Computed values

LiY7Cu16O32 (space group P2) was studied in B3LYP, where its ρ_calc equals 5.74 g/cm3 and its decomposition energy ΔEd (compound minus competing phases) equals 36 meV/atom. PdTi11O24 (space group Pmmm) was studied in r2SCAN+U, where its formation enthalpy equals -3.06 eV atom⁻¹. Within DFT-r2SCAN, CaNi2As2 (space group I4/mmm) is found to have a formation enthalpy of -0.73 eV atom⁻¹. Within DFT-r2SCAN, IrV3O9 (space group P-31c) is found to have a formation enthalpy of -2.14 eV atom⁻¹. Within DFT-r2SCAN, Nb3WOs (space group R-3m) is found to have a K0 of 248 GPa. Within DFT-HSE06, SrPbW2O8 (space group I-4) is found to have a calculated direct gap Eg^dir of 5.17 eV and a calculated Eg^SOC of 4.45 eV. Within DFT-HSE06, NaV3O8 (space group P2_1/m) is found to have a calculated direct gap Eg^dir of 3.60 eV. Within DFT-r2SCAN, the (102) surface of ordered Hg0.5Zn0.5Te (space group I-42d) is found to have a surface energy γ of 0.23 J/m^2. Within r2SCAN+rVV10, In2Ga3AlAs6 (space group Pc) is found to have a net magnetic moment μ of 0.00 Bohr magnetons per atom. The (107) surface of Pt4CuBe2 (space group I4/mmm) was studied in DFT-r2SCAN, where its surface energy γ equals 1.83 J/m^2. Within the study of doping limits (r2SCAN, against HSE06's band edges), Bi2O3 (space group Pccn) is found to have an n-type dopability limit below the conduction-band minimum (CBM) of 0.51 eV and a p-type dopability limit above the valence band edge of 1.18 eV. Within DFT-r2SCAN, ScCoGe (space group Pnma) is found to have a site magnetic moment (max.) of 0.98 Bohr magnetons, a magnetic polarization J of 0.00 T, a modulus of the electron spin polarization P(EF) of 0.00 % and an energy change from FM to the most stable non-FM ordering of -38 meV per magnetic atom. When NaO2 (Pnnm) is measured, the density is 2.25 g/cm³ (marcasite type (III), below -77 C). NaO2 (space group Pnnm) was studied in DFT-r2SCAN, where its ρ_calc equals 2.31 g/cm3, its decomposition energy ΔEd (compound minus competing phases) equals -30 meV/atom and its cohesive energy equals 3.11 eV atom⁻¹. Within DFT-r2SCAN, ZnCr4TeS7 (space group R3m) is found to have a ρ_calc of 4.22 g/cm3, a decomposition energy ΔEd (compound minus competing phases) of 119 meV/atom, a cohesive energy of 3.81 eV atom⁻¹ and an electronic DOS g(EF) of 0.16 per eV per atom. Within DFT-r2SCAN, RhInSb (space group F-43m) is found to have a ρ_calc of 8.81 g/cm3, a cohesive energy of 3.89 eV atom⁻¹ and an electronic DOS g(EF) of 0.413 per eV per atom. Within DFT-r2SCAN, Hf3Co2CuInSb2 (space group Imm2) is found to have a net magnetic moment μ of 0.00 Bohr magnetons per atom. The (201) surface of Mn2Ti2F15 (space group P2_1) was studied in r2SCAN+U+rVV10, where its surface energy γ equals 0.25 J/m^2. The (010) surface of Sr21Sm2O24 (space group P2/m) was studied in DFT-r2SCAN, where its surface energy γ equals 0.67 J/m^2. Zr6AuAl2 (space group P-62m) (face: (0 0 1)) was studied in r2SCAN+rVV10, with faces that a learned potential relaxed and DFT didn't, where its formation energy of a 5 nm nanoparticle from MLIP-relaxed slabs (no DFT relaxation) equals -0.067 eV atom⁻¹. Within DFT-r2SCAN, the (103) surface of Cd4Te3Se (space group I-42m) is found to have a surface energy γ of 0.41 J/m^2. Within HSEsol, LiAg4Cd7In4Se15I (space group P1) is found to have a ρ_calc of 5.61 g/cm3 and a decomposition energy ΔEd (compound minus competing phases) of 26 meV/atom. Within DFT-r2SCAN, Cu2Ga3Al3TeS9 (space group P1) is found to have a net magnetic moment μ of 0.00 Bohr magnetons per atom. As measured, CuF2 (monoclinic distorted rutile, P21/c) has an ordered moment of 0.75 μB (for Cu, neutron powder diffraction). CuF2 (space group Pnnm) was studied in r2SCAN+rVV10, where its site magnetic moment (max.) equals 0.78 Bohr magnetons, its magnetic polarization J equals 0.33 T and its energy change from FM to the most stable non-FM ordering equals 12 meV per magnetic atom. Within DFT-r2SCAN, KTlBa5Nb8O26 (space group P2) is found to have an average volume per atom of 15.7 Å^3/atom.